Computed values

Crystal; Symmetry; System; lab value; Theory; Remark; Computed band gap [eV]
ordered Mg0.5Cd0.5Te; #38; +1% axial strain in the [010] direction; -; WC; -; 1.26
CsNiIrCl6; P312; -; -; hybrid DFT (HSE06); -; 3.64
CuCa2GaTe4; I-42m; -; -; hybrid DFT (HSE06); -; 1.66
CuNbO3; #12; +1.5% axial strain in the [100] direction; unstrained CuNbO3 (C2/m): band gap 2.0 eV; DD-r²SCANH; -; 2.55
CuGaTi2S6; #146; -; -; hybrid DFT (HSE06); -; 0.86
CH4N2Se; #26; applied [100]–[001] shear of +3.6%; -; HISS; -; 4.48
NaBiTi2O6; #35; fixed NaBiSn2O6 cell; unstrained Bi0.5Na0.5TiO3 (rhombohedral perovskite, R3c): band gap 3.3 eV; PBE0; -; 4.44
Tl2FeSe2; #72; -; -; HISS; not the ground state; 1.58
Y4Au3Sb; #139; -; -; HSE12s; -; 0.00
YScIn6; #123; -; -; DFT (PBEsol); -; 0.00
Hf2Ti2Cr3N7; #160; 12 GPa; -; DFT (r2SCAN); -; 0.00
Ba2Mg6In; #164; -; -; hybrid DFT (HSE06); -; 0.00
Fe6BSi2; P-62m; -1.5% biaxial strain in the (0001) plane; -; hybrid DFT (HSE06); -; 0.00
TeSe2; #164; -; -; r²SCAN+D3(BJ); -; 0.15
VTe2; #187; fixed MoTe2 cell; -; HSEsol; -; 0.68
TiNbRu3Al3; #25; -; -; BLYP; -; 0.00